First-principles data

When unstrained Al2Se3 (wurtzite, P63mc) is measured, the band gap is 3.1 eV (298 K). HSE06@PBE gives Al2Se3 (P-3m1) (+1.6% uniaxial strain along [1-100]) a theoretical minimum direct energy gap of 1.812 eV.
LDA predicts that Zn5SSe3Te (Imm2) (under biaxial strain of +0.8% in the (001) plane) has a theoretical minimum direct energy gap of 0.759 eV.
GW (G₀W₀@PBE) gives TiHf2GeO8 (Cm) a theoretical minimum direct energy gap of 5.154 eV.
GGA-PBE gives NbTaO5 (Pmn21) a theoretical minimum direct energy gap of 2.916 eV.
In the lab, SnCu2MgS4 (I-4) shows a band gap of 1.55 eV (film, optical absorption). PBE+D3(BJ) gives SnCu2MgS4 (I-4) ([001] axis strained uniaxially by +0.75%) a theoretical minimum direct energy gap of 0.530 eV.
GGA-PBE gives normal spinel magnesium orthostannate a theoretical minimum direct energy gap of 1.974 eV.
GW (G₀W₀@PBEsol) predicts that GaAlN2 (P3m1) (under an applied pressure of 3 GPa) has a theoretical minimum direct energy gap of 4.182 eV.
Experiment gives TaCuS3 (Pnma) an optical gap of 1.0 eV (roughly, at an unstated temperature, by diffuse reflectance, on a powder). HSE gives TaCuS3 (Pnma) (under biaxial strain of +1.5% in the (001) plane) a theoretical minimum direct energy gap of 1.170 eV.
HSEsol predicts that AlIn2P3 (P3m1) has a theoretical minimum direct energy gap of 1.927 eV.
When unstrained SrTiO3 (cubic perovskite, Pm-3m) is measured, the smallest direct gap is 3.77 eV (single crystal, 300 K, spectroscopic ellipsometry). WC gives strontium titanium trioxide (P4mm) (at the lattice parameters of BaTiO3) a theoretical minimum direct energy gap of 2.451 eV.
HSEsol predicts that SnSSe (P21/m) has a theoretical minimum direct energy gap of 1.497 eV.
HSE06@PBE predicts that a 2D form of plumbic oxide has a theoretical minimum direct energy gap of 2.488 eV.